Compound	Symmetry	System	Method	Remark	Result	measured
Mn₂NCl	R3̄m, No. 166	-	GGA-PBE	not the ground state	calculated band gap 0.00 eV	-
Ga2AlInO6	R3	-	GGA-PBEsol	-	direction-averaged hole mass mh (harmonic mean) 1.637 m_0	-
ordered Sn₀.₂Si₀.₈C	I4̄m2, No. 119	-	PET-OMAD-S (machine-learned potential)	-	atomic volume 11.3 Å³ per atom	-
CsVMo2O8	P-3m1	at 2 GPa	PBE+U	-	atomic volume 18.0 Å³ per atom	CsVMo2O8 (P-3m1) at ambient pressure: volume 18.45 Å³/atom (diffraction)
BaGa₂H₂	P3̄m1, No. 164	-3% axial strain in the [0001] direction	vdW-DF-cx	-	atomic volume 16.7 Å³ per atom	unstrained BaGa2H2 (P-3m1): volume 17.40 Å³/atom (diffraction)
La6AlPb	P4/mmm	-	GGA-PBE	-	calculated band gap 0.00 eV	-
KSrNbSbO₆	F4̄3m, No. 216	-	MACE-MPA-0 (machine-learned potential)	-	bulk modulus B0 98 GPa	-
ferroelectric CsH₂PO₄	-	-	HSE	-	calculated band gap 7.14 eV	-